Calculated properties

* tetragonal HfIrAu2 (P4/mmm): DFT-PBEsol K0 216 GPa
* In2STe2 (Imm2): PET-OMat-S (machine-learned potential) volume 35.1 Å³/atom
* trigonal CaNi2InZn2 (P-3m1), lattice fixed to that of CaNi2AgZn2: DFT (r2SCAN) (remark: without LO-TO splitting) highest Γ-point phonon frequency 224 cm-1
* monoclinic Ag2B2TeSe3 (C2): hybrid DFT (HSE06) average distance from Se to its 2 nearest neighbors 2.078 Å, average distance from Te to its 2 nearest neighbors 2.301 Å
* orthorhombic In4AlPN4 (Imm2): PET-MAD-S 1.6 (machine-learned potential) volume 16.2 Å³/atom
* IrNiCu4 (P4/mmm): DFT-PBEsol enthalpy of formation 0.10 eV/atom
* HfRuCoAl (F-43m): hybrid DFT (HSE06) K0 206 GPa
* tetragonal TaFeNiAl (I-4m2): HISS calculated energy band gap 0.00 eV
* orthorhombic GaSc3InN5 (Imm2): DFT-PBEsol (remark: without LO-TO splitting) highest Γ-point phonon frequency 642 cm-1
* rhombohedral TaNTe (R-3m): rev-vdW-DF2 volume 18.7 Å³/atom
* trigonal TaMoSe2Te2 (P3m1), under biaxial strain of +1.6% in the (0001) plane: hybrid DFT (HSE06) calculated energy band gap 0.00 eV
* gamma-indium monoselenide (R3m), at 6 GPa: HSE06+D3(BJ) calculated energy band gap 1.43 eV [experimental value: InSe (γ, R3m) at ambient pressure: band gap = 1.26 eV (single crystal, 300 K, direct)]
* tetragonal PtCo2Pd (P4mm): PET-OMat-S (machine-learned potential) (remark: without LO-TO splitting) highest Γ-point phonon frequency 238 cm-1
* LaPbO2Br (I4mm), -1% biaxial strain in the (001) plane: DFT (r2SCAN) volume 22.2 Å³/atom
* trigonal V2TaNbN4 (P3m1): DFT (r2SCAN) electronic density of states near the Fermi level (within about 0.2 eV) 0.566 states/eV per atom
* hexagonal Sr2NiCuSb2 (P-6m2), under biaxial strain of -2.4% in the (0001) plane: HISS+SOC electronic density of states near the Fermi level (within about 0.2 eV) 0.181 states/eV per atom, strain-induced change in total energy 15.95 meV/atom, mean biaxial stress (tension positive) -4.352 GPa
* BaSrCrTaO6 (F-43m), at 2 GPa: DFT-PBEsol (remark: not the ground state) magnetic moment 0.30 μB per atom
* monoclinic SrCa4CdSe6 (C2/m), under biaxial strain of -3.6% in the (010) plane: DFT-PBEsol strain-induced change in total energy 22.37 meV/atom, mean biaxial stress (tension positive) -4.080 GPa
* LaYGeSe (R3m): HISS calculated energy band gap 0.00 eV
* SnSe (P3m1): r²SCAN+rVV10 volume 30.5 Å³/atom [experimental value: SnSe (Fm-3m): volume = 27.27 Å³/atom (diffraction)]
* tetragonal strontium chloride (P4_2/mnm), lattice fixed to that of CaCl2: HSE06+BSE Eb^exc of the direct-exciton ground state 1.222 eV, E_opt (first bright exciton) 6.151 eV, n_BSE(589 nm) 1.797 [experimental value: unstrained SrCl2 (Fm-3m): refractive index = 1.65 (at 589 nm)]
* inverse perovskite Ti3InN, under uniaxial strain of +4.5% in the [001] direction, other dimensions fixed: DFT (r2SCAN) lowest zone-center optical phonon frequency (negative if imaginary) 159.7 cm-1
* orthorhombic AgCd2GaSe2S2 (Fmm2): vdW-DF3-opt2 mixing enthalpy with respect to I-42m AgCd2GaS4 and I-42m AgCd2GaSe4 4.825 meV/atom
* trigonal ZnHg5S2Te4 (P3m1): MACE-MPA-0 (machine-learned potential) volume 32.5 Å³/atom
* tetragonal Ba3Mg2Zn (P4/mmm): hybrid DFT (HSE06) elastic stiffness c33 25.01 GPa, elastic stiffness c44 17.01 GPa, Poisson's ratio νH in the Hill approximation 0.243, polycrystalline longitudinal sound velocity 2.932 km/s, shear sound speed (polycrystalline) 1.709 km/s, elastic Debye temperature θD 165.6 K
* hexagonal YHfB4 (P6/mmm), 2/2 superlattice: WC volume 10.7 Å³/atom
* La3CSb (Pm-3m): DFT-PBEsol volume 26.7 Å³/atom
* cubic antiperovskite Sr3PbO, +2% biaxial (110) strain at constant perpendicular cell length: AM05 (remark: without LO-TO splitting) highest Γ-point phonon frequency 235 cm-1
* triclinic In2AlGa3Sb6 (P1): DFT-PBEsol K0 48 GPa
* monoclinic CoNiAl2 (Cm): DFT (r2SCAN) EPC constant λ 0.243, electron mean free path at 300 K 9.692 nm
* stannite CuZn2InS4: PBEsol+D3(BJ) volume 19.5 Å³/atom
* orthorhombic Pb2HfOS3 (Immm): DFT-PBEsol harmonic mean of the directional hole effective masses 0.264 m_e